First-principles data

Calculations on a substitutional Ru impurity at the Be site (Ru_Be) in zinc-blende BeSe (F-43m) (1-in-27 replacement) with r2SCAN+D3(BJ) yield a theoretical largest energy gap near the Fermi level of 0.576 eV and a theoretical gap between the highest occupied and lowest unoccupied levels of 0.000 eV. When undoped BeSe (F-43m) is measured, the band gap is 4.0 eV.
Calculations on a neutral Al-site vacancy (V_Al) (site 4 of 4) in GaAl4B3N8 (Cm) (32-site supercell) with optB86b-vdW (remark: doubtful: the moment doesn't fit the electron count, so bands are partly filled on this k-mesh) yield a theoretical largest energy gap near the Fermi level of 3.419 eV and a theoretical gap between the highest occupied and lowest unoccupied levels of 0.000 eV.
With r2SCAN+rVV10, we obtain for Ti substituting for Y (site 1 of 3) in Y6NiI10 (P-1) (1 in 12) a theoretical largest energy gap near the Fermi level of 0.673 eV and a theoretical gap between the highest occupied and lowest unoccupied levels of 0.673 eV.
Calculations on S substituting for I (2-fold site) in a sheet of PdTeI2 (6.25% S) with rSCAN yield a theoretical largest energy gap near the Fermi level of 0.513 eV and a theoretical gap between the highest occupied and lowest unoccupied levels of 0.000 eV.
With HSE06, we obtain for a neutral Gd-site vacancy (V_Gd) in orthorhombic GdInO3 (40-site supercell) (remark: doubtful) a theoretical largest energy gap near the Fermi level of 2.685 eV, a theoretical gap between the highest occupied and lowest unoccupied levels of 0.097 eV and a maximum site-projected spin moment of 6.934 μB.
Calculations on Ru substituting for Ta (site 1 of 2) in BiTaO4 (P-1) (1 in 4) with HISS yield a theoretical largest energy gap near the Fermi level of 2.674 eV, a theoretical gap between the highest occupied and lowest unoccupied levels of 2.674 eV and a net magnetic moment of the simulation cell (spin only) of 3 μB. In the lab, undoped BiTaO4 (P-1) shows a band gap of 3.06 eV (powder, UV-vis diffuse reflectance).
With HSE06, we obtain for TeSeO4 (Cc) a theoretical largest energy gap near the Fermi level of 4.267 eV and a theoretical gap between the highest occupied and lowest unoccupied levels of 4.267 eV.
Calculations on a substitutional Br impurity at the O site (Br_O) in FrBe2BO3F2 (R32) (1-in-12 replacement) with HSE06 yield a theoretical largest energy gap near the Fermi level of 6.579 eV and a theoretical gap between the highest occupied and lowest unoccupied levels of 0.000 eV.
Calculations on TiV3O8 (Pm) with HSE06 (remark: doubtful) yield a theoretical largest energy gap near the Fermi level of 2.257 eV.
Calculations on a substitutional Cd impurity at the Na site (Cd_Na) (site 1 of 2) in Na2LiIrCl6 (R3) (1-in-8 replacement) with DD-r2SCANH yield a theoretical largest energy gap near the Fermi level of 3.366 eV, a theoretical gap between the highest occupied and lowest unoccupied levels of 1.999 eV, a net magnetic moment of the simulation cell (spin only) of 1 μB and a maximum site-projected spin moment of 0.272 μB.
Calculations on MgHgZn3Te5 (R3m) with HSE06 yield a theoretical largest energy gap near the Fermi level of 1.326 eV and a theoretical gap between the highest occupied and lowest unoccupied levels of 1.326 eV.
With N12-SX, we obtain for a substitutional S impurity at the Se site (S_Se) in ordered Mg0.25Hg0.75Se0.5Te0.5 (Cmm2) (1-in-8 replacement) a theoretical largest energy gap near the Fermi level of 0.724 eV and a theoretical gap between the highest occupied and lowest unoccupied levels of 0.724 eV.